Computed values

crystal & space group & system & observed & functional & remark & volume [Å³/atom] \\
\hline
VSn & P6/mmm, #191 & - & - & LDA & - & 18.8 \\
InGa$_2$BSb$_4$ & Pm, #6 & +3% biaxial strain in the (001) plane & - & PBEsol & - & 28.2 \\
BeCdPo2 & Pmn21 & - & - & r2SCAN & - & 31.2 \\
InGa$_2$PAs$_2$ & Cm, #8 & - & - & PET-OMat-S (machine-learned potential) & - & 24.6 \\
Hf$_5$In & P4/mmm, #123 & - & - & r2SCAN+SOC & - & 22.1 \\
V6GeSn5 & P3m1 & - & - & PBEsol & doubtful & 23.4 \\
SnSiO4 & I-4 & -1.2% uniaxial strain along [100] & - & r2SCAN & - & 17.7 \\
MgSc2Ag & Fm-3m & - & - & PBEsol & - & 20.7 \\
CsLi$_3$Cl$_4$ & Cmmm, #65 & - & - & MACE-MPA-0 (machine-learned potential) & - & 24.2 \\
AgLaYAl & F$\bar{4}$3m, #216 & - & - & PBEsol & - & 25.2 \\
GaAlB$_2$N$_4$ & Amm2, #38 & -1.6% biaxial strain in the (001) plane & - & r2SCAN & - & 8.1 \\
NbPtAl$_2$ & P4/mmm, #123 & +0.75% uniaxial strain along [001] & - & PBEsol & - & 15.3 \\
Hf$_2$N$_2$O & I4/mmm, #139 & - & - & PET-OMAD-S (machine-learned potential) & - & 17.0 \\
In$_4$GaP$_2$Sb$_3$ & R3m, #160 & +1% biaxial strain in the (0001) plane & - & LDA & - & 29.3 \\
Al$_3$PAs$_2$ & P6$_3$mc, #186 & -3% uniaxial strain along [1-100] & - & r2SCAN & - & 21.7 \\
Hf$_2$As$_2$Se & P$\bar{3}$m1, #164 & - & - & AM05 & - & 21.8 \\
Ir$_5$In & P$\bar{6}$2m, #189 & - & - & OFR2 & - & 15.1 \\
NiPtB2 & Pmn21 & - & - & PBEsol & - & 9.5 \\
BaSrLa$_2$Zn$_4$Si$_4$ & C2/m, #12 & - & - & r2SCAN & - & 23.9 \\
Y$_2$IrSi & Amm2, #38 & - & - & vdW-DF3-opt2 & - & 21.5 \\
CsO & Cmce & +0.75% uniaxial strain along [010] & unstrained CsO (Immm): volume = 26.11 Å³/atom (diffraction) & PET-MAD-S 1.6 (machine-learned potential) & - & 26.3 \\
Pb$_3$Zn$_2$S$_2$Se$_3$ & R3m, #160 & - & - & PBEsol & - & 23.0 \\
Mg$_9$InSi$_2$ & P4/mmm, #123 & - & - & SevenNet-0 (machine-learned potential) & - & 20.7 \\
AgZn5 & P-62m & - & - & PBEsol+D3(BJ) & - & 13.7 \\